When orthorhombic TiZr<sub>2</sub>O<sub>6</sub> (Immm) is calculated with r2SCAN, the cell volume per atom is 10 Å3/atom.
When 2H-silver aluminate (+1.5% (0001) biaxial strain) is calculated with WC, the cell volume per atom is 11 Å3/atom. In the lab, unstrained AgAlO2 (P63/mmc) shows a volume of 11.09 Å³/atom (diffraction).